DFT results

According to r²SCAN, tetragonal VMn2Ga5 in I4/mmm has an unscreened Drude ħω_p of 3.87 eV, an unscreened plasma energy (minimum over polarisation directions) of 3.04 eV, a lowest volume plasmon energy Ep of 15.41 eV, an αs (opaque sample) of 42 %, a luminous transmittance of a 10 nm thick film of 17 % and a width of the hyperbolic frequency range of 0.00 eV.
According to r²SCAN, trigonal LiPd2Sn2 in P-3m1 has an unscreened Drude ħω_p of 5.67 eV, an unscreened plasma energy (minimum over polarisation directions) of 5.34 eV, a lowest volume plasmon energy Ep of 13.06 eV, an αs (opaque sample) of 43 %, a luminous transmittance of a 10 nm thick film of 21 % and a width of the hyperbolic frequency range of 0.00 eV.
At the r²SCAN level, rhombohedral Sc3Pd4Cu in R-3m shows an unscreened Drude ħω_p of 5.29 eV, an unscreened plasma energy (minimum over polarisation directions) of 5.16 eV, a lowest volume plasmon energy Ep of 10.50 eV, a negative of the ratio of the real to the imaginary part of the permittivity at 633 nm of 0.16, an αs (opaque sample) of 39 % and a luminous transmittance of a 10 nm thick film of 44 %.
According to r²SCAN, rhombohedral Ba2Pd6SnP in R-3m has an unscreened Drude ħω_p of 2.86 eV, an unscreened plasma energy (minimum over polarisation directions) of 2.20 eV, a lowest volume plasmon energy Ep of 10.41 eV, an αs (opaque sample) of 49 %, a luminous transmittance of a 10 nm thick film of 30 % and a width of the hyperbolic frequency range of 0.00 eV.
According to r²SCAN, cubic YAu3 in Pm-3n has an unscreened Drude ħω_p of 2.67 eV, a lowest volume plasmon energy Ep of 11.02 eV, an αs (opaque sample) of 43 %, a luminous transmittance of a 10 nm thick film of 24 % and an average interband ε₂ between 800 and 2500 nm of 44.
At the r²SCAN level, monoclinic Hf2GaSi in P2_1/m shows an unscreened Drude ħω_p of 3.97 eV, an unscreened plasma energy (minimum over polarisation directions) of 2.98 eV, a lowest volume plasmon energy Ep of 17.74 eV, an αs (opaque sample) of 49 %, a luminous transmittance of a 10 nm thick film of 24 % and a width of the hyperbolic frequency range of 0.00 eV.
According to r²SCAN, monoclinic CuAg4 in C2/m has an unscreened Drude ħω_p of 8.56 eV, an unscreened plasma energy (minimum over polarisation directions) of 8.37 eV, a negative of the ratio of the real to the imaginary part of the permittivity at 633 nm of 7.7, an αs (opaque sample) of 12 %, a luminous transmittance of a 10 nm thick film of 57 % and a width of the hyperbolic frequency range of 0.00 eV.
According to r²SCAN, tetragonal La2RhIr3Si4 in P-4m2 has an unscreened Drude ħω_p of 4.02 eV, an unscreened plasma energy (minimum over polarisation directions) of 3.27 eV, a lowest volume plasmon energy Ep of 15.20 eV, an αs (opaque sample) of 49 %, a luminous transmittance of a 10 nm thick film of 31 % and a width of the hyperbolic frequency range of 0.00 eV.
According to r²SCAN, cubic TiCuAuAl in F-43m has an unscreened Drude ħω_p of 4.38 eV, a lowest volume plasmon energy Ep of 14.57 eV, an αs (opaque sample) of 51 %, a luminous transmittance of a 10 nm thick film of 39 % and an average interband ε₂ between 800 and 2500 nm of 22.
At the r²SCAN level, hexagonal HfMn3B2 in P6/mmm shows an unscreened Drude ħω_p of 3.93 eV, an unscreened plasma energy (minimum over polarisation directions) of 2.94 eV, a lowest volume plasmon energy Ep of 14.98 eV, an αs (opaque sample) of 45 %, a luminous transmittance of a 10 nm thick film of 23 % and a width of the hyperbolic frequency range of 0.00 eV.
According to r²SCAN, orthorhombic PdAl6 in Cmcm has an unscreened Drude ħω_p of 6.63 eV, an unscreened plasma energy (minimum over polarisation directions) of 5.43 eV, a lowest volume plasmon energy Ep of 16.35 eV, a negative of the ratio of the real to the imaginary part of the permittivity at 633 nm of 1.1, an αs (opaque sample) of 18 % and a luminous transmittance of a 10 nm thick film of 12 %.
At the r²SCAN level, orthorhombic Nb6RhC4 in Cmcm shows an unscreened Drude ħω_p of 3.14 eV, an unscreened plasma energy (minimum over polarisation directions) of 2.11 eV, a lowest volume plasmon energy Ep of 22.21 eV, a negative of the ratio of the real to the imaginary part of the permittivity at 633 nm of 0.06, an αs (opaque sample) of 40 % and a luminous transmittance of a 10 nm thick film of 22 %.
According to r²SCAN, Y3AsS2 in Immm has an unscreened Drude ħω_p of 5.58 eV, an unscreened plasma energy (minimum over polarisation directions) of 5.42 eV, a lowest volume plasmon energy Ep of 2.10 eV, a width of the transparent window on the high-energy side of the plasmon of 0.12 eV, a negative of the ratio of the real to the imaginary part of the permittivity at 633 nm of 1.3 and an αs (opaque sample) of 40 %.
According to r²SCAN, tetragonal Pt4Au5 in I4/mmm has an unscreened Drude ħω_p of 6.15 eV, an unscreened plasma energy (minimum over polarisation directions) of 5.87 eV, a negative of the ratio of the real to the imaginary part of the permittivity at 633 nm of 0.55, an αs (opaque sample) of 31 %, a luminous transmittance of a 10 nm thick film of 24 % and a width of the hyperbolic frequency range of 0.00 eV.
At the r2SCAN+rVV10 level, monoclinic Y6Si2BiTe3 in C2/m shows an unscreened Drude ħω_p of 2.89 eV, an unscreened plasma energy (minimum over polarisation directions) of 2.62 eV, a lowest volume plasmon energy Ep of 0.77 eV, an interband transition threshold of 0.88 eV, a width of the transparent window on the high-energy side of the plasmon of 0.10 eV and an αs (opaque sample) of 63 %.
According to r²SCAN, cubic Co2HfIn in Fm-3m has an unscreened Drude ħω_p of 3.75 eV, a lowest volume plasmon energy Ep of 14.30 eV, an αs (opaque sample) of 50 %, a luminous transmittance of a 10 nm thick film of 25 % and an average interband ε₂ between 800 and 2500 nm of 18.
According to r²SCAN, tetragonal TbIr4B4 in P4_2/n has an unscreened Drude ħω_p of 2.48 eV, an unscreened plasma energy (minimum over polarisation directions) of 1.70 eV, a lowest volume plasmon energy Ep of 21.65 eV, an αs (opaque sample) of 51 %, a luminous transmittance of a 10 nm thick film of 23 % and a width of the hyperbolic frequency range of 0.00 eV.
At the r²SCAN level, cubic MgZnSi in F-43m shows an unscreened Drude ħω_p of 1.67 eV, a lowest volume plasmon energy Ep of 14.19 eV, an αs (opaque sample) of 52 %, a luminous transmittance of a 10 nm thick film of 14 % and an average interband ε₂ between 800 and 2500 nm of 0.66.
Experimentally, TaTe2 (C2/m) has a plasma energy of 2.83 eV (in the basal plane, 300 K, ab-plane reflectance). At the r2SCAN+rVV10 level, rhombohedral TaTe2 in R-3m shows an unscreened Drude ħω_p of 3.99 eV, an unscreened plasma energy (minimum over polarisation directions) of 1.97 eV, a lowest volume plasmon energy Ep of 7.67 eV, an αs (opaque sample) of 58 %, a luminous transmittance of a 10 nm thick film of 58 % and a width of the hyperbolic frequency range of 0.26 eV.
According to r²SCAN, tetragonal YZr2Co3 in P4/mmm has an unscreened Drude ħω_p of 3.96 eV, an unscreened plasma energy (minimum over polarisation directions) of 3.01 eV, a lowest volume plasmon energy Ep of 13.72 eV, an αs (opaque sample) of 49 %, a luminous transmittance of a 10 nm thick film of 23 % and a width of the hyperbolic frequency range of 0.00 eV.
According to r²SCAN, tetragonal HfTiMnFe in P4mm has an unscreened Drude ħω_p of 5.41 eV, an unscreened plasma energy (minimum over polarisation directions) of 5.13 eV, a lowest volume plasmon energy Ep of 17.62 eV, an αs (opaque sample) of 44 %, a luminous transmittance of a 10 nm thick film of 30 % and a width of the hyperbolic frequency range of 0.00 eV.
At the r2SCAN+rVV10 level, orthorhombic TlAg5Te4 in Immm shows an unscreened Drude ħω_p of 2.81 eV, an unscreened plasma energy (minimum over polarisation directions) of 1.62 eV, a lowest volume plasmon energy Ep of 12.68 eV, an αs (opaque sample) of 60 %, a luminous transmittance of a 10 nm thick film of 55 % and a width of the hyperbolic frequency range of 0.00 eV.
According to r²SCAN, CeNi2Al5 in Immm has an unscreened Drude ħω_p of 3.79 eV, an unscreened plasma energy (minimum over polarisation directions) of 3.51 eV, a lowest volume plasmon energy Ep of 15.08 eV, an αs (opaque sample) of 43 %, a luminous transmittance of a 10 nm thick film of 21 % and a width of the hyperbolic frequency range of 0.00 eV.
According to r²SCAN, tetragonal Rh3Sn in I4/mmm has an unscreened Drude ħω_p of 3.80 eV, an unscreened plasma energy (minimum over polarisation directions) of 3.62 eV, a negative of the ratio of the real to the imaginary part of the permittivity at 633 nm of 0.16, an αs (opaque sample) of 35 %, a luminous transmittance of a 10 nm thick film of 13 % and an average interband ε₂ between 800 and 2500 nm of 46.
At the r²SCAN level, orthorhombic Cu5AuZn6 in Cmmm shows an unscreened Drude ħω_p of 8.60 eV, an unscreened plasma energy (minimum over polarisation directions) of 8.45 eV, a lowest volume plasmon energy Ep of 11.85 eV, a negative of the ratio of the real to the imaginary part of the permittivity at 633 nm of 1.9, an αs (opaque sample) of 18 % and a luminous transmittance of a 10 nm thick film of 38 %.
According to r²SCAN, orthorhombic Sc3Mg2Rh in Cmmm has an unscreened Drude ħω_p of 2.64 eV, an unscreened plasma energy (minimum over polarisation directions) of 2.30 eV, a lowest volume plasmon energy Ep of 12.43 eV, a negative of the ratio of the real to the imaginary part of the permittivity at 633 nm of 0.35, an αs (opaque sample) of 42 % and a luminous transmittance of a 10 nm thick film of 32 %.
At the r²SCAN level, hexagonal Mg5Ga2Al in P6_3/mmc shows an unscreened Drude ħω_p of 4.82 eV, an unscreened plasma energy (minimum over polarisation directions) of 3.88 eV, a lowest volume plasmon energy Ep of 12.34 eV, a negative of the ratio of the real to the imaginary part of the permittivity at 633 nm of 0.27, an αs (opaque sample) of 28 % and a luminous transmittance of a 10 nm thick film of 9 %.
According to r²SCAN, rhombohedral Sr2Au12Zn5 in R-3m has an unscreened Drude ħω_p of 5.16 eV, an unscreened plasma energy (minimum over polarisation directions) of 4.82 eV, a negative of the ratio of the real to the imaginary part of the permittivity at 633 nm of 1.7, an αs (opaque sample) of 22 %, a luminous transmittance of a 10 nm thick film of 38 % and a width of the hyperbolic frequency range of 0.00 eV.
At the r²SCAN level, Ba2AuGa3Al4 in P-4m2 shows an unscreened Drude ħω_p of 4.00 eV, an unscreened plasma energy (minimum over polarisation directions) of 2.38 eV, a lowest volume plasmon energy Ep of 11.92 eV, an αs (opaque sample) of 41 %, a luminous transmittance of a 10 nm thick film of 18 % and a width of the hyperbolic frequency range of 0.00 eV.
At the r²SCAN level, SrPd4Bi2 in P42/mnm shows an unscreened Drude ħω_p of 3.30 eV, an unscreened plasma energy (minimum over polarisation directions) of 2.71 eV, a lowest volume plasmon energy Ep of 11.43 eV, a negative of the ratio of the real to the imaginary part of the permittivity at 633 nm of 0.49, an αs (opaque sample) of 39 % and a luminous transmittance of a 10 nm thick film of 33 %.
As measured, RuO2 (P42/mnm) has a plasma energy of 5.22 eV (Drude term of Drude-Lorentz fit, bulk). According to r²SCAN, tetragonal RuO2 in P4_2/mnm has an unscreened Drude ħω_p of 2.82 eV, a lowest volume plasmon energy Ep of 10.51 eV, a negative of the ratio of the real to the imaginary part of the permittivity at 633 nm of 0.07, an αs (opaque sample) of 57 %, a luminous transmittance of a 10 nm thick film of 54 % and a width of the hyperbolic frequency range of 0.00 eV.
At the r²SCAN level, Y5Ni2Sb in I4/mcm shows an unscreened Drude ħω_p of 2.00 eV, a lowest volume plasmon energy Ep of 13.37 eV, a negative of the ratio of the real to the imaginary part of the permittivity at 633 nm of 0.14, an αs (opaque sample) of 45 %, a luminous transmittance of a 10 nm thick film of 33 % and a width of the hyperbolic frequency range of 0.00 eV.